When MoSe2 (molybdenum diselenide) (space group No. 187) (external pressure of 1 GPa) is calculated with HSE06+D3, the calculated electronic band gap is 1.42 eV. Experimentally, MoSe2 (2H, P63/mmc) at ambient pressure has a band gap of 1.1 eV (indirect).
When beta-aluminum titanate (uniaxial ε_[001] = +2%, ε_⊥ = 0) is calculated with TASK, the CBM effective mass is 2.48 m₀.
We ran PBEsol+U+SOC on H6NaPrRu (space group No. 216) and found that its largest single-site spin moment (m_max) is 1.846 μB and its largest magnitude of the atomic orbital moment μ_L is 2.764 μB.
We ran r2SCAN meta-GGA on CaO3Zn2 (space group No. 59) and found that its ρ_calc is 5.262 g/cm^3, its average nearest-neighbor distance is 2.032 Å, its unit cell dimension a is 4.461 Å, its b-axis lattice constant is 9.650 Å, its unit-cell parameter c is 3.209 Å and its ⟨d⟩ from the Zn site to its 4 NNs is 2.075 Å.
When B4CoFeNi2 (space group No. 6) (uniaxial ε_[100] = +3%, ε_⊥ = 0) is calculated with DFT-LDA, the electronic DOS in a window of about ±0.2 eV centered on the Fermi energy is 0.470 states/eV per atom.
We ran DFT (PBEsol) on CuNiTi (space group No. 63) and found that its electronic DOS in a window of about ±0.2 eV centered on the Fermi energy is 0.941 states/eV per atom.
We ran DFT-LDA on Co2B (dicobalt boride) (space group No. 140) and found that its electronic DOS in a window of about ±0.4 eV centered on the Fermi energy is 1.085 states/eV per atom, its spin polarization near E_F is -50.54 % and its largest single-site spin moment (m_max) is 0.986 μB. When it is measured, the ordered moment is 0.8 μB (tetragonal CuAl2-type, for Co).
When BrO4Y3 (space group No. 123) is calculated with r2SCAN meta-GGA, the orientationally averaged effective hole mass (harmonic average) is 1.156 m₀.
When Pb3Cd2S5 (space group R3m) is calculated with r2SCAN+rVV10, the CBM effective mass is 0.27 m₀.
We ran r2SCAN meta-GGA on MgTa2O6 (magnesium tantalate) (space group No. 12) (remark: doubtful) and found that its orientationally averaged effective hole mass (harmonic average) is 2.800 m₀.
When PdY3Zn2 (space group No. 123) (uniaxial strain ε = -1.2% along [001]) is calculated with r2SCAN meta-GGA, the unit cell dimension a is 3.559 Å, the unit-cell parameter c is 10.45 Å, the ρ_calc is 6.321 g/cm^3, the average nearest-neighbor distance is 3.045 Å, the minimum distance from Zn to its nearest neighbors is 3.055 Å and the longest Zn–neighbour distance in the first coordination sphere is 3.559 Å.
When Se4SnW (space group No. 8) is calculated with HSE06 hybrid DFT, the calculated electronic band gap is 0.00 eV.
We ran EAM (force field) on Al8CoMo2Pt (space group No. 146) ((10-10) biaxial strain, ε = -3%) and found that its energy difference ΔE with respect to the unstrained lattice is 11.73 meV/atom and its mean in-plane normal stress in the tension-positive convention is -3.907 GPa.
When Co5Pt4 (space group I4/mmm) is calculated with WC, the electronic DOS in a window of about ±0.2 eV centered on the Fermi energy is 1.073 states/eV per atom, the spin polarization near E_F is -54.16 % and the largest single-site spin moment (m_max) is 1.876 μB.
When ordered Na0.25Li0.75NbO3 (space group No. 229) is calculated with HSE06 hybrid DFT, the CBM effective mass is 0.40 m₀.
When AlAsHf2Ni2 (space group No. 122) (uniaxial strain ε = -1% along [001]) is calculated with GW (G₀W₀@HSE06), the calculated lowest direct band-gap energy E_dir is 1.103 eV.
We ran r2SCAN meta-GGA on Bi2Pb7 (space group No. 162) and found that its electronic DOS in a window of about ±0.2 eV centered on the Fermi energy is 0.579 states/eV per atom.
We ran DFT-LDA on BiGaS2 (space group No. 166) and found that its minimum optical phonon frequency ω_min at the Γ point (imaginary modes negative) is 78.41 cm-1.
We ran HSE06 hybrid DFT on BiS3ScSe2Sn2 (space group No. 8) ((001) biaxial strain, ε = +3.6%) and found that its calculated electronic band gap is 1.05 eV.
When cubic TiLaO3 (space group Pm-3m) is calculated with r2SCAN meta-GGA, the volume is 12.2 Å^3/atom. In experiments on TiLaO3 (Pm-3m), the volume is 12.05 Å³/atom (diffraction).
We ran r2SCAN meta-GGA on LiMnAs (space group P4/nmm) (remark: not the ground state; doubtful: it relaxed to a cell whose proportions differ from the given one's by over 8%) and found that its electronic DOS in a window of about ±0.2 eV centered on the Fermi energy is 0.242 states/eV per atom, its spin polarization near E_F is -37.91 %, its largest single-site spin moment (m_max) is 4.462 μB and its orbital magnetic moment μ_L of the most magnetic species is 0.006 μB. Experiment gives LiMnAs (tetragonal, antiferromagnetic, P4/nmm) an ordered moment of 3.72 μB (for Mn, 1.6 K, neutron powder diffraction).
When CoIr2Mo (space group No. 40) (uniaxial strain ε = +1% along [100]) is calculated with r2SCAN meta-GGA, the unit cell dimension a is 4.376 Å, the b-axis lattice constant is 9.399 Å, the unit-cell parameter c is 5.363 Å, the ρ_calc is 16.24 g/cm^3, the average nearest-neighbor distance is 2.628 Å and the minimum distance from Mo to its nearest neighbors is 2.601 Å.
When C4SiTl4 (space group No. 186) is calculated with r2SCAN meta-GGA, the ρ_calc is 9.472 g/cm^3, the average nearest-neighbor distance is 2.175 Å, the unit cell dimension a is 3.671 Å, the unit-cell parameter c is 26.84 Å and the mean radius of the first coordination shell around the thallium site is 2.400 Å.
When RuSeTeTi6 (space group No. 190) is calculated with HSE06 hybrid DFT (remark: doubtful: it includes the strain energy of another functional's geometry), the energy per atom referenced to the P-6 atomic arrangement is 19.04 meV/atom.
When Ag3Al2Ta (space group No. 194) (fixed TaCu3Al2 cell) is calculated with r2SCAN meta-GGA, the average nearest-neighbor distance is 2.494 Å and the mean radius of the first coordination shell around the silver site is 2.697 Å.
We ran DFT (PBEsol) on ordered KSbS0.5Se1.5 (space group No. 1) (external pressure of 6 GPa) and found that its orientationally averaged effective hole mass (harmonic average) is 0.438 m₀.
When GeSeTe (space group No. 71) is calculated with r2SCAN+D3(BJ), the longest Te–neighbour distance in the first coordination sphere is 2.597 Å.
We ran r2SCAN+D3(BJ) on NbSSe (space group No. 156) and found that its electronic DOS in a window of about ±0.4 eV centered on the Fermi energy is 0.525 states/eV per atom and its energy relative to the P-3m1 ordering with 25% unlike pairs is -0.499 meV/atom.
We ran HSE06 hybrid DFT on ScTe (scandium monotelluride) (space group No. 194) ((10-10) biaxial strain, ε = +1.5%) and found that its volume is 25.3 Å^3/atom. Experimentally, unstrained ScTe (P63/mmc) has a volume of 24.71 Å³/atom (293 K, diffraction).
When Nb3IrPdIn3 (space group P-6) is calculated with DFT (PBEsol), the electronic DOS in a window of about ±0.2 eV centered on the Fermi energy is 0.683 states/eV per atom.
When AgAlTe4Zn2 (space group No. 121) is calculated with r2SCAN+rVV10, the formation energy from the elements is -0.46 eV per atom.
We ran optB88-vdW on CsCl-type AlIr (remark: doubtful) and found that its avg. Fermi velocity v_F is 3.733 10⁵ m/s.